Simulation summary

BaMgAu2Sn (space group F222)
functional: hybrid DFT (HSE06)
cell volume per atom: 26 Å3/atom

orthorhombic SnGeSi2O8 (space group Cmmm)
functional: PET-OMAD-S (machine-learned potential)
cell volume per atom: 9 Å3/atom

trigonal ZrVS3Te (space group P3m1)
functional: DFT-LDA
cell volume per atom: 20 Å3/atom

trigonal NaLiNb2S4 (space group P-3m1)
functional: optB88-vdW
cell volume per atom: 17 Å3/atom

trigonal TaWSe3Te (space group P3m1)
functional: rVV10
cell volume per atom: 23 Å3/atom

tetragonal CaPdRuGe2 (space group I-4m2)
functional: DFT (PBEsol)
cell volume per atom: 18 Å3/atom

tetragonal Nb5Re (space group P4/mmm)
functional: r2SCAN+rVV10
cell volume per atom: 17 Å3/atom

trigonal VTiSiC3 (space group P3m1)
functional: MACE-MPA-0 (machine-learned potential)
cell volume per atom: 12 Å3/atom

Zn4Sn3GeN8 (space group P1)
functional: PET-MAD-S 1.6 (machine-learned potential)
cell volume per atom: 13 Å3/atom

hexagonal Y2O3 (yttrium sesquioxide) (space group P63/mmc)
functional: hybrid DFT (HSE06)
cell volume per atom: 15 Å3/atom
experiment: Y2O3 (Ia-3): volume = 14.87 Å³/atom (diffraction)

rhombohedral PbBi2S4 (space group R-3m)
functional: r2SCAN+rVV10+SOC
cell volume per atom: 26 Å3/atom
experiment: PbBi2S4 (Pnma): volume = 25.19 Å³/atom (diffraction)

orthorhombic TaNbBi2O10 (space group Amm2)
functional: hybrid DFT (HSE06)
cell volume per atom: 18 Å3/atom